At the r2SCAN meta-GGA level, ScMgPd2 in P4/mmm shows an EPC constant λ of 0.24, a share of the total EPC constant due to the three lowest-frequency phonon branches of 52 %, a superconducting critical temperature T_c of 0.00 K, a T_c^aniso of 0.00 K, an electronic heat capacity coefficient renormalised by electron-phonon coupling of 4.9 mJ/(K² mol of formula units) and a DOS at E_F summed over both spin channels of 0.42 per eV per atom.
According to r2SCAN meta-GGA, Mo2Si in I4/mcm has an EPC constant λ of 0.67, a share of the total EPC constant due to the three lowest-frequency phonon branches of 29 %, a superconducting critical temperature T_c of 5.1 K, a T_c^aniso of 5.2 K, a McMillan T_c of 5.4 K and a T_c^AD of 5.6 K.
According to r2SCAN meta-GGA, orthorhombic ScPtGe in Pnma, No. 62 has an EPC constant λ of 0.46, a share of the total EPC constant due to the three lowest-frequency phonon branches of 20 %, a superconducting critical temperature T_c of 0.59 K, a T_c^aniso of 0.65 K, a McMillan T_c of 0.69 K and a T_c^AD of 0.70 K.
According to PBEsol + spin-orbit coupling, orthorhombic Hf3C2N in Immm, No. 71 has an EPC constant λ of 0.34, a share of the total EPC constant due to the three lowest-frequency phonon branches of 17 %, a superconducting critical temperature T_c of 0.14 K, a T_c^aniso of 0.14 K, a McMillan T_c of 0.19 K and a T_c^AD of 0.19 K.
According to r2SCAN meta-GGA, rhombohedral BaNi2Ga in R-3m, No. 166 has an EPC constant λ of 0.26, a share of the total EPC constant due to the three lowest-frequency phonon branches of 31 %, a superconducting critical temperature T_c of 0.00 K, a T_c^aniso of 0.00 K, an electronic heat capacity coefficient renormalised by electron-phonon coupling of 5.0 mJ/(K² mol of formula units) and a DOS at E_F summed over both spin channels of 0.42 per eV per atom.
According to r2SCAN meta-GGA, Y3Co3Si7 in Amm2 has an EPC constant λ of 0.81, a share of the total EPC constant due to the three lowest-frequency phonon branches of 47 %, a superconducting critical temperature T_c of 5.3 K, a T_c^aniso of 6.0 K, a McMillan T_c of 6.1 K and a T_c^AD of 6.4 K.
At the r2SCAN meta-GGA level, hexagonal HoRu3B2 in P6/mmm, No. 191 shows an EPC constant λ of 0.73, a share of the total EPC constant due to the three lowest-frequency phonon branches of 44 %, a superconducting critical temperature T_c in the absence of 4f moments of 3.7 K, an anisotropic superconducting T_c neglecting 4f magnetic moments of 5.5 K, a T_c (McMillan, no 4f moments) of 4.3 K and an Allen-Dynes superconducting critical temperature in the absence of 4f moments of 4.5 K.
At the r2SCAN meta-GGA level, orthorhombic Sc4As3Se in Cmmm, No. 65 shows an EPC constant λ of 0.18, a share of the total EPC constant due to the three lowest-frequency phonon branches of 9 %, a superconducting critical temperature T_c of 0.00 K, a T_c^aniso of 0.00 K, an electronic heat capacity coefficient renormalised by electron-phonon coupling of 5.4 mJ/(K² mol of formula units) and a DOS at E_F summed over both spin channels of 0.24 per eV per atom.
According to r2SCAN meta-GGA, tetragonal PrB2C2 in P4/mbm, No. 127 has an EPC constant λ of 0.43, a share of the total EPC constant due to the three lowest-frequency phonon branches of 12 %, a superconducting critical temperature T_c in the absence of 4f moments of 0.97 K, an anisotropic superconducting T_c neglecting 4f magnetic moments of 1.1 K, a T_c (McMillan, no 4f moments) of 1.2 K and an Allen-Dynes superconducting critical temperature in the absence of 4f moments of 1.3 K.
According to r2SCAN meta-GGA, tetragonal CaPd2As2 in I4/mmm, No. 139 has an EPC constant λ of 0.57, a share of the total EPC constant due to the three lowest-frequency phonon branches of 50 %, a superconducting critical temperature T_c of 1.2 K, a T_c^aniso of 1.4 K, a McMillan T_c of 1.4 K and a T_c^AD of 1.4 K. Experimentally, CaPd2As2 (I4/mmm) has an electron–phonon coupling constant of 0.474 (by McMillan's formula, inverted McMillan formula from Tc and the Debye temperature) and a superconducting temperature of 1.27 K (ThCr2Si2 type, collapsed tetragonal).
According to PBEsol + spin-orbit coupling, β-Ta2N has an EPC constant λ of 0.39, a share of the total EPC constant due to the three lowest-frequency phonon branches of 34 %, a superconducting critical temperature T_c of 0.25 K, a T_c^aniso of 0.29 K, a McMillan T_c of 0.27 K and a T_c^AD of 0.28 K.
According to r2SCAN meta-GGA, hexagonal PrRu3B2 in P6/mmm, No. 191 has an EPC constant λ of 0.63, a share of the total EPC constant due to the three lowest-frequency phonon branches of 42 %, a superconducting critical temperature T_c in the absence of 4f moments of 2.8 K, an anisotropic superconducting T_c neglecting 4f magnetic moments of 4.1 K, a T_c (McMillan, no 4f moments) of 3.3 K and an Allen-Dynes superconducting critical temperature in the absence of 4f moments of 3.4 K.
At the DFT (PBEsol) level, cubic MnAuSn in F-43m, No. 216 shows a λ_ep (minority spin) of 0.092 and a λ_tr (minority spin) of 0.093.
According to r2SCAN meta-GGA, PrZn3 in Pnma has an EPC constant λ of 0.82, a share of the total EPC constant due to the three lowest-frequency phonon branches of 20 %, a superconducting critical temperature T_c in the absence of 4f moments of 4.2 K, an anisotropic superconducting T_c neglecting 4f magnetic moments of 4.5 K, a T_c (McMillan, no 4f moments) of 4.5 K and an Allen-Dynes superconducting critical temperature in the absence of 4f moments of 4.7 K.
At the r2SCAN meta-GGA level, cubic ScAg2Al in Fm-3m, No. 225 shows an EPC constant λ of 0.32, a share of the total EPC constant due to the three lowest-frequency phonon branches of 53 %, a superconducting critical temperature T_c of 0.00 K, a T_c^aniso of 0.00 K, an electronic heat capacity coefficient renormalised by electron-phonon coupling of 4.8 mJ/(K² mol of formula units) and a DOS at E_F summed over both spin channels of 0.39 per eV per atom.
According to r2SCAN meta-GGA, rhombohedral Mg2Ni3P in R-3m, No. 166 has an EPC constant λ of 0.34, a share of the total EPC constant due to the three lowest-frequency phonon branches of 22 %, a superconducting critical temperature T_c of 0.00 K, a T_c^aniso of 0.34 K, an electronic heat capacity coefficient renormalised by electron-phonon coupling of 9.8 mJ/(K² mol of formula units) and a DOS at E_F summed over both spin channels of 0.52 per eV per atom.
According to r2SCAN meta-GGA, hexagonal Rh6Sn5B2 in P-62m, No. 189 has an EPC constant λ of 0.20, a share of the total EPC constant due to the three lowest-frequency phonon branches of 13 %, a superconducting critical temperature T_c of 0.00 K, a T_c^aniso of 0.00 K, an electronic heat capacity coefficient renormalised by electron-phonon coupling of 9.3 mJ/(K² mol of formula units) and a DOS at E_F summed over both spin channels of 0.25 per eV per atom.
According to r2SCAN meta-GGA, LiCaSn in P-6m2 has an EPC constant λ of 0.28, a share of the total EPC constant due to the three lowest-frequency phonon branches of 25 %, a superconducting critical temperature T_c of 0.00 K, a T_c^aniso of 0.00 K, an electronic heat capacity coefficient renormalised by electron-phonon coupling of 2.9 mJ/(K² mol of formula units) and a DOS at E_F summed over both spin channels of 0.32 per eV per atom.
According to DFT (PBEsol), tetragonal Mn2FeB2 in P4/mbm, No. 127 has a λ_ep (minority spin) of 0.45 and a λ_tr (minority spin) of 0.46.
At the r2SCAN meta-GGA level, rock-salt YP in Fm-3m, No. 225 shows an EPC constant λ of 0.10, a share of the total EPC constant due to the three lowest-frequency phonon branches of 9 %, a superconducting critical temperature T_c of 0.00 K, a T_c^aniso of 0.00 K, an electronic heat capacity coefficient renormalised by electron-phonon coupling of 0.37 mJ/(K² mol of formula units) and a DOS at E_F summed over both spin channels of 0.07 per eV per atom.
At the PBEsol + spin-orbit coupling level, tetragonal TiW3 in P4/mmm, No. 123 shows an EPC constant λ of 0.41, a share of the total EPC constant due to the three lowest-frequency phonon branches of 34 %, a superconducting critical temperature T_c of 0.41 K, a T_c^aniso of 0.49 K, a McMillan T_c of 0.48 K and a T_c^AD of 0.49 K.
At the r2SCAN meta-GGA level, hexagonal Sc3Si5 in P-62m, No. 189 shows an EPC constant λ of 0.51, a share of the total EPC constant due to the three lowest-frequency phonon branches of 30 %, a superconducting critical temperature T_c of 2.0 K, a T_c^aniso of 2.4 K, a McMillan T_c of 2.3 K and a T_c^AD of 2.3 K.
At the PBEsol + spin-orbit coupling level, cubic BaBi3 in Pm-3m, No. 221 shows an EPC constant λ of 1.35, a share of the total EPC constant due to the three lowest-frequency phonon branches of 57 %, a superconducting critical temperature T_c of 4.8 K, a T_c^aniso of 4.8 K, a McMillan T_c of 4.7 K and a T_c^AD of 5.1 K. Experimentally, BaBi3 (P4/mmm) has a superconducting temperature of 5.69 K (zero magnetic field).
According to r2SCAN meta-GGA, orthorhombic TiRhSi in Pnma, No. 62 has an EPC constant λ of 0.72, a share of the total EPC constant due to the three lowest-frequency phonon branches of 19 %, a superconducting critical temperature T_c of 6.2 K, a T_c^aniso of 6.7 K, a McMillan T_c of 6.6 K and a T_c^AD of 6.8 K.